Computed values

r²SCAN run on Mg14AlCr3O48C14 (space group R3, #146) finished: shear modulus of elasticity = 71 GPa, Young's modulus (Y) = 177 GPa
r²SCAN run on Hf3B (space group P6_3/mcm, #193) finished: atomic volume = 19 Å³ per atom
LAK run on barium disilicide (space group Pbcm, #57) finished: atomic volume = 32 Å³ per atom [measured: BaSi2 (P-3m1): volume = 25.20 Å³/atom (diffraction)]
AMSET (on r2SCAN's bands) run on ordered Mg0.5Zn0.5Te (space group P-4m2, #115), light: 520, lifetime: 1, gap: G0W0, bands: semilocal finished: electron mobility μn in the solar cell = 308.0 cm²/Vs, μh in the photovoltaic cell = 35.9 cm²/Vs
r²SCAN run on Co2Mo2Zr3Si2 (space group P2_1/m, #11) finished: formation energy = -0.4 eV per atom
r2SCAN+rVV10 run on TiAlS3 (space group R32, #155) finished: magnetization M = 0.2 μB/atom
r2SCAN+rVV10 run on VAs (space group P63/mmc) finished: shear modulus of elasticity = 82.2 GPa, Young's modulus (Y) = 198 GPa
DD-r2SCANH run on takedaite (calcium orthoborate) finished: theoretical VBM–CBM gap = 8.6 eV
r2SCAN+rVV10 run on Au3SbS3 (space group R3c, #161) finished: atomic volume = 22 Å³ per atom
r²SCAN run on Zn2Lu2O5 (space group I-42d, #122) finished: formation energy = -2.7 eV per atom
r²SCAN run on Nb2CoP (space group P21/m) finished: magnetization M = 0.2 μB/atom
r²SCAN run on NaAgSn2F10·2H2O (space group P1), (001) surface finished: specific surface energy = 0.1 J m-2
r2SCAN+rVV10 run on Ti2V3P5 (space group Cmcm) finished: largest local moment = 1.24 Bohr magnetons
r²SCAN run on Hf3Au4In5 (space group P-43m) finished: magnetization M = 0.0 μB/atom
HSE06 with spin-orbit coupling run on Ge2Sb2Te2Se3 (space group P-3m1, #164) finished: HSE06 separation of the Weyl nodes closest to the Fermi level = 0.00 Å⁻¹, base-10 logarithm of the electron carrier concentration per cubic centimeter at 300 K, calculated with the HSE06 hybrid functional = 16.6
HSE06 run on OsBiO4 (space group Cmcm, #63) finished: formation energy = -1.0 eV per atom
r2SCAN+rVV10 run on Sb2SiSe5 (space group P2_1/c, #14) finished: atomic volume = 28 Å³ per atom
r²SCAN run on ZnHgAg2Cl4 (space group I-42m, #121) finished: clamped-ion dielectric permittivity ε(∞) = 3.65, lowest optical phonon frequency at Γ = -33 cm⁻¹, highest optical phonon frequency for q → 0 including the nonanalytic term = 300 cm⁻¹
r²SCAN run on Be4Zr3Si2 (space group P-62m, #189) finished: theoretical VBM–CBM gap = 0.0 eV
r²SCAN run on Fe3MnB8 (space group Pm, #6) finished: B0 = 322 GPa
r²SCAN run on Mo5N4 (space group Cm, #8) finished: crystallographic density Dx = 9.27 g/cc, formation energy with respect to competing phases = 22 meV per atom, cohesive energy = 5.72 eV per atom, DOS(EF) = 0.41 per eV per atom
r²SCAN run on Zr3ScN5 (space group Pbam, #55) finished: formation energy = -1.8 eV per atom
r²SCAN run on Hf4N3 (space group R3m), (10-14) surface finished: specific surface energy = 2.0 J m-2
r²SCAN run on Ca3Hf2Ge (space group Fd-3m) finished: atomic volume = 29 Å³ per atom
r²SCAN run on Pd4Nb3C3 (space group P3, #143) finished: atomic volume = 13 Å³ per atom
r²SCAN run on Sn(PO4)Cl (space group C2/c), (110) surface finished: E_vac − E_VBM = 8.1 eV
r²SCAN run on Mn2La3C3 (space group I4/mmm, #139) finished: magnetization M = 0.0 μB/atom
DD-r2SCANH with spin-orbit coupling run on LaMgGaTe4 (space group Ama2) finished: DD-r2SCANH minimum direct gap minus fundamental gap = 0.23 eV
r²SCAN run on Mg5Sn3Ge2P10 (space group I-4) finished: atomic volume = 24 Å³ per atom
r²SCAN run on Li2B3H11 (space group Cmmm, #65) finished: crystallographic density Dx = 0.64 g/cc, cohesive energy = 3.24 eV per atom
HSE06+D3 run on NiTe7O15 (space group P1, #1) finished: largest local moment = 1.68 Bohr magnetons, magnetization = 0.07 T
r²SCAN run on Cu2SrF6 (space group P2_1/c, #14) finished: atomic volume = 13 Å³ per atom